DFT results

## otavite (CdCO3)
HSE06 results
volume per atom: 12 Å³/atom
experimental value: volume = 11.39 Å³/atom (diffraction)

## HfTiRu2 (P4/mmm)
r2SCAN results
volume per atom: 16 Å³/atom

## Zn3ONBr (P3m1)
r²SCAN+rVV10 results
volume per atom: 15 Å³/atom

## MgBe2F6 (No. 1)
r2SCAN results
volume per atom: 12 Å³/atom

## ZrTiO4 (No. 29)
r2SCAN results
volume per atom: 11 Å³/atom

## LuB2C (No. 166)
r2SCAN results
volume per atom: 11 Å³/atom

## Re3N (P-6m2)
r2SCAN results
volume per atom: 12 Å³/atom

## BeAl2S4 (No. 82)
HSE06 results
volume per atom: 19 Å³/atom

## SrPtAl4Si2 (No. 123)
PBEsol results
volume per atom: 18 Å³/atom

## LiNi4Sn4Ge (No. 156)
r2SCAN results
volume per atom: 17 Å³/atom

## Hf2S (P63/mmc)
r2SCAN results
volume per atom: 19 Å³/atom

## Mg4Pt3 (No. 123)
r2SCAN results
volume per atom: 17 Å³/atom

## Ni3InGa2 (No. 191)
r2SCAN results
volume per atom: 15 Å³/atom

## Sm3NbO7 (No. 38)
r2SCAN results
volume per atom: 14 Å³/atom

## Ba2TiS4 (No. 62)
r²SCAN+rVV10 results
volume per atom: 27 Å³/atom
experimental value: volume = 27.27 Å³/atom (diffraction)

## NaAgF2 (No. 166)
r2SCAN results
volume per atom: 15 Å³/atom

## AgAuS (No. 11)
r²SCAN+rVV10 results
volume per atom: 22 Å³/atom

## LiSrSb (No. 189)
LDA results
volume per atom: 26 Å³/atom
experimental value: LiSrSb (Pnma): volume = 27.29 Å³/atom (diffraction)

## MgIr2Si (No. 225)
PBEsol results
volume per atom: 13 Å³/atom

## L21 Cu2ZrIn
r2SCAN results
volume per atom: 16 Å³/atom
experimental value: volume = 16.15 Å³/atom (diffraction)

## hexagonal SrNiO3 (No. 194)
r²SCAN+U results
volume per atom: 12 Å³/atom

## BiSBr (No. 62)
r²SCAN+D4 results
volume per atom: 30 Å³/atom
experimental value: volume = 26.00 Å³/atom (diffraction)

## Sc2Zr5Cd9 (No. 123)
r2SCAN results
volume per atom: 21 Å³/atom

## C14 Laves phase CaCd2
r2SCAN results
volume per atom: 25 Å³/atom

## CsHg2Cl5 (No. 157)
r²SCAN+rVV10 results
volume per atom: 30 Å³/atom

## NaSbTe2 (No. 166)
r²SCAN+rVV10 results
volume per atom: 31 Å³/atom

## SrPb2Sb2 (No. 164)
HSE06 results
volume per atom: 37 Å³/atom

## B2S3 (No. 188)
r²SCAN+rVV10 results
volume per atom: 22 Å³/atom
experimental value: B2S3 (P21/c): volume = 20.04 Å³/atom (diffraction)

## SrIrSb (No. 109)
r2SCAN results
volume per atom: 26 Å³/atom

## Rb3NbS4 (No. 217)
r²SCAN+D3 results
volume per atom: 32 Å³/atom

## ScZr3TiSi3 (No. 162)
r2SCAN results
volume per atom: 18 Å³/atom

## 2H-TaSe2
r²SCAN+rVV10 results
volume per atom: 22 Å³/atom
experimental value: volume = 21.58 Å³/atom (diffraction)